Within HSE06, ordered Zr0.5Ti2.5Pt2Ni (No. 6) (remark: doubtful: it includes the strain energy of another functional's geometry) is found to have a formation energy of -0.84 eV/atom.
Within HSE06, substitutional sulfur on the selenium site (site 3 of 3) in Cu3PSe4 (No. 31) (1 in every 16 substituted) is found to have a computed largest spacing between adjacent energy levels near the Fermi level of 1.354 eV and a computed HOMO-LUMO gap of 1.354 eV. Experiment gives undoped Cu3PSe4 (Pmn21) a band gap of 1.4 eV (powder, 295 K, diffuse reflectance).
Within PET-OMat-S (machine-learned potential), NbCrB8 (C2/m) is found to have a K0 of 247 GPa.
Within r2SCAN+SOC, the (100) surface of Ti2Pt (I4/mmm) (11.0 Å film) is found to have an E_vac − EF of 3.75 eV.
Substitutional lithium on the titanium site (7-fold site) in Ti5Te4 (No. 87) (1 in every 15 substituted) was studied in PET-OMat-S (machine-learned potential), where its substitution energy E_sub equals 0.06 eV.
Cu3AgZn2Zr2Se8 (No. 5) was studied in PBEsol, where its computed band-gap energy equals 0.72 eV.
The (110) surface plane of TaCu2Al (No. 99) (9.9 Å slab) was studied in r2SCAN-L, where its near-Fermi-level density of states (DOS, window half-width ≈ 0.2 eV) equals 0.543 states/eV per atom.
Substitutional arsenic on the phosphorus site in Y6SbP2Se3 (No. 2) (1 in every 6 substituted) was studied in HSE06, where its near-Fermi-level density of states (DOS, window half-width ≈ 0.4 eV) equals 0.273 states/eV per atom.
Within r2SCAN, the (101) surface plane of RuCo4Si5 (No. 123) (11.1 Å slab) is found to have a net magnetic moment μ of 0.27 Bohr magnetons per atom.
Within r2SCAN, Mg8Bi (No. 139) is found to have a unit-cell edge length a of 9.756 angstrom, a unit-cell parameter c of 4.429 angstrom, a mass per unit volume of 3.178 g/cm3, an average nearest-neighbor distance of 3.145 angstrom and a shortest interatomic distance of 3.114 angstrom.
YZnRhGe2 (No. 119) was studied in OFR2, where its near-Fermi-level density of states (DOS, window half-width ≈ 0.4 eV) equals 0.423 states/eV per atom.
Within SevenNet-l3i5+D3(BJ) (machine-learned potential), ordered BiSbS0.5Te2.5 (No. 8) is found to have a V/N of 31.0 Å3/atom.
Within r2SCAN+D3(BJ), substitutional gallium on the platinum site (site 1 of 2) in SnPt3Se8 (No. 12) (1 in every 6 substituted) is found to have a unit-cell edge length a of 22.49 angstrom, a b-axis length of 3.755 angstrom, a unit-cell parameter c of 6.516 angstrom, a doped-site bond distance d_avg, averaged over the 6 nearest neighbours of 2.600 angstrom and a ΔV/V (per-atom volumes) of -2.438 %.
Mn2Co3Ge (No. 164) was studied in GAM, where its computed band-gap energy equals 0.00 eV.
Ti substituting for Hf in full-Heusler HfNi2Sn (Fm-3m) (1 in 8) was studied in PBEsol, where its substitution energy E_sub equals 0.25 eV.
Within MACE-MPA-0 (machine-learned potential), TiNb3 (No. 225) is found to have a V/N of 18.0 Å3/atom.
Within PBEsol, neutral antisite aluminum on the titanium sublattice in Zr2TiAl3 (No. 194) (36 atoms/cell) is found to have a near-Fermi-level density of states (DOS, window half-width ≈ 0.4 eV) of 0.812 states/eV per atom.
K3ScF6 (C2/m) was studied in PBEsol, where its formation energy equals -3.31 eV/atom.
ZrMnGe (No. 139) was studied in LDA, where its near-Fermi-level density of states (DOS, window half-width ≈ 0.2 eV) equals 0.979 states/eV per atom, its spin polarization near the Fermi level equals -32.01 % and its largest single-site spin moment (m_max) equals 3.035 Bohr magnetons.
Within r2SCAN, the (101) surface plane of Ca3La4 (No. 139) (11.1 Å slab) is found to have an E_vac − EF of 2.83 eV.
The (100) surface of Ba2CuGe2O7 (P-421m) (4.2 Å film) was studied in PBEsol+U, where its CBM depth below vacuum equals 3.18 eV.
Within PBEsol, the (010) surface plane of ScBiS2 (No. 15) (7.3 Å slab) is found to have a computed band-gap energy of 0.00 eV.
Within r2SCAN, the (100) surface plane of Cs4RhO4 (No. 87) (12.9 Å slab) (remark: not the ground state; doubtful: two programs disagree under PBEsol) is found to have a net magnetic moment μ of 0.33 Bohr magnetons per atom.
Within TM, a neutral Si interstitial in Sn2Si9C (P3m1) (36-atom cell) is found to have a near-Fermi-level density of states (DOS, window half-width ≈ 0.4 eV) of 0.123 states/eV per atom.
Within SevenNet-l3i5 (machine-learned potential), a neutral phosphorus monovacancy (site 2 of 8) in ordered Ga0.125Al0.875P (No. 156) (relative to the pure elements, supercell of 48 atoms) is found to have an E_form of 3.69 eV.
A nanosheet of La2GeI2 (No. 166) (3-layer slab) was studied in LDA, where its computed lowest direct band-gap energy E_dir equals 0.257 eV.
The (001) surface plane of VCr2 (No. 139) (12.9 Å slab) was studied in r2SCAN (remark: doubtful), where its near-Fermi-level density of states (DOS, window half-width ≈ 0.2 eV) equals 0.758 states/eV per atom, its spin polarization near the Fermi level equals -17.40 % and its largest single-site spin moment (m_max) equals 2.977 Bohr magnetons.
RbLi2BiCl6 (R-3) was studied in LDA (remark: doubtful: it includes the strain energy of another functional's geometry), where its formation energy equals -1.71 eV/atom.
The (001) surface plane of scheelite LiLuF4 (10.5 Å slab) was studied in WC, where its IP equals 8.56 eV.
The (11-20) surface plane of ordered Mg0.2Zn0.8S0.6Te0.4 (No. 160) (6.0 Å slab) was studied in HSE03, where its computed band-gap energy equals 2.89 eV.
A nanosheet of InGaS2Se (No. 36) (2-layer slab) was studied in HSE06+D3, where its computed band-gap energy equals 2.75 eV.
Within HSEsol, Ho2O3 (No. 164) (remark: not the ground state) is found to have a largest single-site spin moment (m_max) of 3.940 Bohr magnetons.